B-type AlP3O9 (P21/c): theory against experiment

Volume
- calculated, r²SCAN: 14.08 Å³/atom
- calculated, r2SCAN+rVV10: 13.91 Å³/atom
- lab: 13.98 Å³/atom (296 K, diffraction)